{"compound": "NaBiS2", "space_group": "R-3m", "method": "SevenNet-0 (machine-learned potential)", "V/N [Å3/atom]": 24.4}
{"compound": "PbNi2O3", "space_group": "Cmmm, no. 65", "method": "SevenNet-0 (machine-learned potential)", "remark": "doubtful: it relaxed to a cell whose proportions differ from the given one's by over 8%", "V/N [Å3/atom]": 14.3}
{"compound": "hexagonal zinc telluride", "space_group": "P6_3mc, no. 186", "measured": "volume = 27.59 Å³/atom (diffraction)", "method": "LDA", "V/N [Å3/atom]": 27.1}
{"compound": "MnNiP", "space_group": "P-62m", "system": "+3% biaxial strain in the (0001) plane", "method": "LDA", "V/N [Å3/atom]": 10.9}
{"compound": "Mo2SSe2Te", "space_group": "P3m1, no. 156", "system": "-2.25% uniaxial strain along [0001]", "method": "PBE+D3(BJ)", "V/N [Å3/atom]": 19.6}
{"compound": "Rb2ThF6", "space_group": "P-62m", "measured": "volume = 17.29 Å³/atom (diffraction)", "method": "PBEsol", "V/N [Å3/atom]": 17.1}
{"compound": "Ba2LaSbO6", "space_group": "R-3", "method": "PBE", "V/N [Å3/atom]": 16.5}
{"compound": "BaPbHf2O6", "space_group": "P4/mmm, no. 123", "method": "SevenNet-l3i5 (machine-learned potential)", "V/N [Å3/atom]": 14.6}
{"compound": "WMo3Te8", "space_group": "Pm", "method": "PBE+D3(BJ)", "V/N [Å3/atom]": 24.2}
{"compound": "SmRhIn5", "space_group": "P4/mmm, no. 123", "method": "PBEsol", "V/N [Å3/atom]": 22.7}
{"compound": "K2Co2B2O7", "space_group": "P-31c, no. 163", "method": "PBE+U", "V/N [Å3/atom]": 15.0}
{"compound": "CoAg", "space_group": "Pm-3m, no. 221", "method": "PBE", "V/N [Å3/atom]": 14.4}